With r2SCAN, we obtain for a N interstitial in Ti3NbC (space group C2/m, #12) a binding energy of a single interstitial N atom of 4.10 eV, a relaxation volume Ω_rel of an interstitial nitrogen atom of 2.5 Å^3 and a change in total magnetic moment of the cell on adding one N atom of 0.00 Bohr magnetons.

With r2SCAN, we obtain for MgZr3Zn4 (space group Im-3m) a shear modulus μ of 31 GPa and a Young modulus of 84 GPa.

With PBEsol, we obtain for CeB4 (space group P4/mbm, #127) a volume per atom of 10.3 Å³ per atom. As measured, it has a volume of 10.64 Å³/atom (diffraction).

With r2SCAN, we obtain for Cu2CdSiTe2S2 (space group C2, #5) a ρ_calc of 5.25 g/cm³, a decomposition energy ΔEd (compound minus competing phases) of 59 meV atom⁻¹ and a cohesive energy per atom of 3.39 eV/atom.

With r2SCAN, we obtain for Lu12CoTa3O28 (space group P1) a ρ_calc of 9.54 g/cm³, a decomposition energy ΔEd (compound minus competing phases) of 30 meV atom⁻¹ and a cohesive energy per atom of 7.11 eV/atom.

Calculations on Li13P4N10Br3 (space group Fm-3m) with r2SCAN yield an average electron effective mass of 0.77 m_0.

With r²SCAN+rVV10, we obtain for the NbSi(101) surface (space group Cmcm, #63) a vacuum work function of 4.43 eV.

With r2SCAN, we obtain for Fe3Zn (space group Pm-3m, #221) a computed E_gap of 0.00 eV.

Calculations on the Y2GeAs(101) surface (space group Cmcm, #63) with r²SCAN+rVV10 yield a surface energy per unit area of 1.02 J/m².

With PBEsol, we obtain for the La3IrGe2(101) surface (space group Pnma, #62) a vacuum work function of 2.55 eV.

With r2SCAN, we obtain for the Lu2Ni2Al(112) surface (space group Immm, #71) (no spin) a vacuum work function of 3.76 eV.

With r²SCAN+rVV10, we obtain for the (10-14) surface of YScS2 (space group R-3m) a vacuum work function of 2.52 eV.

Calculations on InSbTe4 (space group C2/m) with r²SCAN+rVV10 yield a Wulff shape elongation of 1.04, a Wulff shape flatness of 1.47, a Wulff area fraction of the main facet family of 27 %, a mean specific surface energy of the Wulff polyhedron of 0.26 J/m², a formation energy of a 5-nanometer particle of -0.077 eV/atom and a particle sphericity from the Wulff construction of 0.90.

With HSE06, we obtain for Ba3Cr2S6 (space group R-3c) a computed E_gap of 2.11 eV.

Calculations on Nd2Fe12P7 (space group P-6, #174) with r2SCAN (remark: 4f moments left out; the magnetic order is undecided) yield a largest local moment of 2.88 Bohr magnetons, a saturation magnetic polarisation Js of 0.00 T, a spin polarization ratio at the Fermi energy (absolute value) of 0.00 % and a min(E_non-FM) − EFM of -31 meV per magnetic atom.

With r²SCAN+rVV10, we obtain for Co3PdTe8 (space group C2/m, #12) a magnetic moment of 0.00 Bohr magnetons per atom.

With r2SCAN, we obtain for a Ne interstitial in Pt3Ag2 (space group R-3m, #166) a binding energy of a single interstitial Ne atom of -5.75 eV, a relaxation volume Ω_rel of an interstitial neon atom of 22.0 Å^3 and a change in total magnetic moment of the cell on adding one Ne atom of 0.00 Bohr magnetons.

Calculations on SrMg5 (space group P6/mmm) with r2SCAN yield an enthalpy of formation of -0.05 eV/atom.

Calculations on AgHg8Cd7Se8S8 (space group P1, #1) with r²SCAN+rVV10 yield a magnetic moment of 0.00 Bohr magnetons per atom.

With r2SCAN, we obtain for CaTe3O8 (space group C2/c) a magnetic moment of 0.00 Bohr magnetons per atom.

With r2SCAN, we obtain for the Hf2NiP(111) surface (space group P2_1/m, #11) (no spin) a vacuum work function of 3.90 eV.

With HSE06, we obtain for TlSr8Cu15O16 (space group C2/m) a volume per atom of 15.7 Å³ per atom.

With r2SCAN, we obtain for a neutral O vacancy in MgZn4O5 (space group Cmc21) (O-rich) a formation energy of 4.10 eV.

With r2SCAN, we obtain for CdTe an enthalpy of formation of -0.57 eV/atom. Measurements on CdTe (F-43m) find a formation enthalpy of -93 kJ/mol.

Calculations on PdPt2Bi2 (space group R-3m, #166) with r²SCAN+rVV10 yield a volume per atom of 21.1 Å³ per atom.

With r2SCAN, we obtain for V2O(AsO4) (space group C2/m) a Wulff shape elongation of 1.06, a Wulff shape flatness of 1.19, a Wulff area fraction of the main facet family of 41 %, a mean specific surface energy of the Wulff polyhedron of 0.36 J/m², a formation energy of a 5-nanometer particle of -1.990 eV/atom and a particle sphericity from the Wulff construction of 0.89.

Calculations on Sr2PtAs2 (space group C2/m) with r2SCAN yield an enthalpy of formation of -1.17 eV/atom.

Calculations on ordered Ga0.125Al0.875Si2O6 (space group P1, #1) with r²SCAN+rVV10 yield a bulk elastic modulus of 57 GPa.

With r2SCAN, we obtain for ZrTi2Te (space group I-4, #82) (remark: the magnetic order is undecided) a largest local moment of 0.05 Bohr magnetons, a saturation magnetic polarisation Js of 0.02 T, a spin polarization ratio at the Fermi energy (absolute value) of 3 % and a min(E_non-FM) − EFM of 0.0 meV per magnetic atom.

With the study of doping limits (r²SCAN, against HSE06's band edges), we obtain for NaCuSe2 (space group P2_1/c, #14) a p-type dopability limit above the valence band edge of -0.50 eV.

Calculations on Eu3Pb7 (space group Cmmm) with r2SCAN yield a volume per atom of 30.3 Å³ per atom.

With r2SCAN, we obtain for FeZr7O16 (space group P1) a shear modulus μ of 90 GPa and a Young modulus of 232 GPa.